DFT results

At the r2SCAN level, FeCo5 (Cmmm) shows a maximum local magnetic moment of 2.99 Bohr magnetons, a spontaneous magnetization of 2.17 T, a modulus of the electron spin polarization P(EF) of 65 % and a min(E_non-FM) − EFM of 100 meV per magnetic atom.

At the r2SCAN level, CeCoGe2 (#63) shows a maximum local magnetic moment of 0.84 Bohr magnetons, a spontaneous magnetization of 0.00 T, a modulus of the electron spin polarization P(EF) of 0.00 % and a min(E_non-FM) − EFM of -16 meV per magnetic atom.

At the r2SCAN level, Cu6PtO8 (#71) shows a maximum local magnetic moment of 0.57 Bohr magnetons, a spontaneous magnetization of 0.00 T and a modulus of the electron spin polarization P(EF) of 87 %.

According to r2SCAN, EuAu2In4 (#62) (remark: the magnetic order is undecided) has a maximum local magnetic moment of 6.87 Bohr magnetons, a spontaneous magnetization of 0.00 T, a modulus of the electron spin polarization P(EF) of 0.00 % and a min(E_non-FM) − EFM of -4 meV per magnetic atom.

According to r2SCAN, CrCoB8 (#10) has a maximum local magnetic moment of 0.73 Bohr magnetons, a spontaneous magnetization of 0.00 T, a modulus of the electron spin polarization P(EF) of 0.00 % and a min(E_non-FM) − EFM of -21 meV per magnetic atom.

According to r2SCAN, Mn5Sc3Ti4O16 (#10) (remark: the magnetic order is undecided) has a maximum local magnetic moment of 4.09 Bohr magnetons, a spontaneous magnetization of 0.07 T, a modulus of the electron spin polarization P(EF) of 100 % and a min(E_non-FM) − EFM of -16 meV per magnetic atom.

At the r²SCAN+rVV10 level, MoSb11As12Te36 (#6) shows a maximum local magnetic moment of 2.11 Bohr magnetons, a spontaneous magnetization of 0.00 T and a min(E_non-FM) − EFM of -3 meV per magnetic atom.

At the r²SCAN+U level, Li3CuF6 (#206) shows a maximum local magnetic moment of 1.23 Bohr magnetons, a spontaneous magnetization of 0.00 T and a min(E_non-FM) − EFM of -3 meV per magnetic atom.

At the r2SCAN level, triiron nitride (#20) shows a maximum local magnetic moment of 2.55 Bohr magnetons, a spontaneous magnetization of 0.00 T, a modulus of the electron spin polarization P(EF) of 0.00 % and a min(E_non-FM) − EFM of -28 meV per magnetic atom. Experiment gives Fe3N (P6322) an ordered moment of 2 μB (powder, for Fe, SQUID magnetometry). Experiment gives Fe3N (ε, P6322) a saturation magnetisation of 1.407 T (298 K).

According to r2SCAN, NaNi2Te3 (#194) has a maximum local magnetic moment of 0.65 Bohr magnetons, a spontaneous magnetization of 0.00 T, a modulus of the electron spin polarization P(EF) of 0.00 % and a min(E_non-FM) − EFM of -21.1 meV per magnetic atom.

At the r2SCAN level, W7Mn5Zn2Si22 (P4/mmm) shows a maximum local magnetic moment of 1.16 Bohr magnetons, a spontaneous magnetization of 0.00 T, a modulus of the electron spin polarization P(EF) of 0.00 % and a min(E_non-FM) − EFM of -51 meV per magnetic atom.

According to r²SCAN+rVV10, CsTa9Te16 (P-3m1) has a maximum local magnetic moment of 0.96 Bohr magnetons, a spontaneous magnetization of 0.00 T, a modulus of the electron spin polarization P(EF) of 0.00 % and a min(E_non-FM) − EFM of -33 meV per magnetic atom.

At the r²SCAN+rVV10 level, lanthanum monoxide (#156) (remark: the magnetic order is undecided) shows a maximum local magnetic moment of 0.06 Bohr magnetons, a spontaneous magnetization of 0.02 T and a modulus of the electron spin polarization P(EF) of 76 %.

According to HSE06, Sc7VO12 (#15) (remark: the magnetic order is undecided) has a maximum local magnetic moment of 1.55 Bohr magnetons, a spontaneous magnetization of 0.00 T and a min(E_non-FM) − EFM of -1 meV per magnetic atom.

According to r²SCAN+U, BaCu3Si4O12 (#12) (remark: the magnetic order is undecided) has a maximum local magnetic moment of 0.70 Bohr magnetons, a spontaneous magnetization of 0.15 T and a min(E_non-FM) − EFM of 0.0 meV per magnetic atom.

At the r2SCAN level, Er3Pt (#62) (remark: 4f moments left out; the magnetic order is undecided) shows a maximum local magnetic moment of 0.04 Bohr magnetons, a spontaneous magnetization of 0.05 T, a modulus of the electron spin polarization P(EF) of 17 % and a min(E_non-FM) − EFM of 4 meV per magnetic atom.

At the r²SCAN+U level, magnesium ferrite (#166) shows a maximum local magnetic moment of 3.67 Bohr magnetons, a spontaneous magnetization of 0.00 T and a min(E_non-FM) − EFM of -171 meV per magnetic atom. In experiments on MgFe2O4 (inverse spinel, Fd-3m), the saturation magnetisation is 0.139 T. In experiments on MgFe2O4 (spinel, Fd-3m), the ordered moment is 3.89 μB (for Fe, Fe3+ on tetrahedral A site, 14 mol% Mg on A sites, neutron diffraction).

According to r2SCAN, CoCuZnGa (#216) has a maximum local magnetic moment of 1.52 Bohr magnetons, a spontaneous magnetization of 0.00 T, a modulus of the electron spin polarization P(EF) of 0.00 % and a min(E_non-FM) − EFM of -16 meV per magnetic atom.

At the r2SCAN level, Tl3W2O8 (#166) shows a maximum local magnetic moment of 0.22 Bohr magnetons, a spontaneous magnetization of 0.00 T and a min(E_non-FM) − EFM of -6 meV per magnetic atom.

At the r2SCAN level, Ca10AgO2(PO4)6 (#147) shows a maximum local magnetic moment of 0.24 Bohr magnetons, a spontaneous magnetization of 0.00 T and a min(E_non-FM) − EFM of -6 meV per magnetic atom.

According to r2SCAN, K24Ir8O33 (Fmm2) (remark: the magnetic order is undecided) has a maximum local magnetic moment of 0.66 Bohr magnetons, a spontaneous magnetization of 0.04 T and a min(E_non-FM) − EFM of -1 meV per magnetic atom.

According to r2SCAN, NiCu2N (#123) has a maximum local magnetic moment of 0.63 Bohr magnetons, a spontaneous magnetization of 0.19 T, a modulus of the electron spin polarization P(EF) of 47 % and a min(E_non-FM) − EFM of 6 meV per magnetic atom.

At the r2SCAN level, Rb2Ir3O8 (#166) (remark: the magnetic order is undecided) shows a maximum local magnetic moment of 0.39 Bohr magnetons, a spontaneous magnetization of 0.00 T, a modulus of the electron spin polarization P(EF) of 0.00 % and a min(E_non-FM) − EFM of -1 meV per magnetic atom.

According to r2SCAN, Ti6MnCu4Cd2 (I4/mmm) (remark: the magnetic order is undecided) has a maximum local magnetic moment of 0.67 Bohr magnetons, a spontaneous magnetization of 0.11 T, a modulus of the electron spin polarization P(EF) of 30 % and a min(E_non-FM) − EFM of 3 meV per magnetic atom.